Calculated properties

At the r2SCAN level, La9In4 (I4/m) shows a volume per atom of 34.1 A^3/atom.

At the r2SCAN level, La2Pd4GaGe3 (P4mm, No. 99) shows a volume per atom of 19.5 A^3/atom.

According to r2SCAN, La3Pd4Ge4 (Immm, No. 71) has a volume per atom of 21.4 A^3/atom.

At the r2SCAN level, Dy2MgTiO6 (P2_1/c, No. 14) shows a volume per atom of 11.2 A^3/atom.

According to r2SCAN, Li2CN2 (I4/mmm) has a volume per atom of 11.6 A^3/atom. Experimentally, it has a volume of 11.78 Å³/atom (diffraction).

At the r2SCAN level, Ba3NiIr2O9 (P6_3/mmc, No. 194) shows a volume per atom of 13.6 A^3/atom.

At the r2SCAN+rVV10 level, LuNi4B (P6/mmm, No. 191) shows a volume per atom of 11.7 A^3/atom.

According to r2SCAN+rVV10, LaSc2Te4 (Pnma, No. 62) has a volume per atom of 29.7 A^3/atom.

At the HSEsol level, Zn2GaPN4 (I-4, No. 82) shows a volume per atom of 10.4 A^3/atom.

According to r2SCAN+D4, Li4OBr2 (I4/mmm, No. 139) has a volume per atom of 14.8 A^3/atom.

At the r2SCAN level, Hf2MoHg (P4/mmm, No. 123) shows a volume per atom of 19.6 A^3/atom.

According to r2SCAN+rVV10, TlIn2I3 (Cmcm, No. 63) has a volume per atom of 36.8 A^3/atom.

At the r2SCAN+rVV10 level, NiAs-type NbS shows a volume per atom of 15.5 A^3/atom. Experiment gives it a volume of 15.42 Å³/atom (diffraction).

At the r2SCAN level, ErMoB3 (P2_1/m, No. 11) shows a volume per atom of 11.3 A^3/atom. Experiment gives it a volume of 11.31 Å³/atom (diffraction).

At the r2SCAN level, Zr2TiAl3 (P6_3/mmc, No. 194) shows a volume per atom of 18.4 A^3/atom.

According to r2SCAN+rVV10, Cs2InCl5 (P4/mmm) has a volume per atom of 34.4 A^3/atom.

According to r2SCAN, TiFe5 (Cmmm, No. 65) has a volume per atom of 12.2 A^3/atom.

At the r2SCAN+rVV10 level, Pb4SnTeS4 (R3m, No. 160) shows a volume per atom of 27.2 A^3/atom.

At the r2SCAN+rVV10 level, Pb3TeO6 (C2/c) shows a volume per atom of 15.2 A^3/atom.

According to r2SCAN+rVV10, BaZn2Sb2 (Pnma, No. 62) has a volume per atom of 27.4 A^3/atom.

According to r2SCAN, ZrTi2S (Cmcm) has a volume per atom of 16.4 A^3/atom.

At the r2SCAN level, Ga2SiO4 (P6_3, No. 173) (non-spin-polarized) shows a volume per atom of 14.8 A^3/atom.

According to r2SCAN, BaAuAs (P6_3/mmc, No. 194) has a volume per atom of 27.6 A^3/atom.

According to HSE06, Cd3ZnS4 (Pmn21) has a volume per atom of 24.0 A^3/atom.

At the r2SCAN level, ordered Ba1.75Ca0.25MnFeO6 (R3m, No. 160) shows a volume per atom of 11.9 A^3/atom.

At the PBEsol level, Zr2V2C3 (C2/m, No. 12) shows a volume per atom of 12.2 A^3/atom.

According to r2SCAN+rVV10, PrIrI (P-3m1, No. 164) has a volume per atom of 31.2 A^3/atom.

According to r2SCAN, Sr3LaAl3TaO12 (Amm2, No. 38) has a volume per atom of 11.5 A^3/atom.

At the r2SCAN+rVV10 level, HfGeSe (P4/nmm) shows a volume per atom of 18.6 A^3/atom. When HfGeSe (P4/nmm) is measured, the volume is 18.61 Å³/atom (diffraction).

At the HSE06 level, Ba(SCN)2 (C2/c, No. 15) shows a volume per atom of 22.5 A^3/atom. Experimentally, it has a volume of 21.29 Å³/atom (diffraction).

At the r2SCAN level, Cu64O (F-43m, No. 216) (non-spin-polarized) shows a volume per atom of 11.5 A^3/atom.

According to HSE06, AgCuHgSiSe4 (I-4, No. 82) has a volume per atom of 24.3 A^3/atom.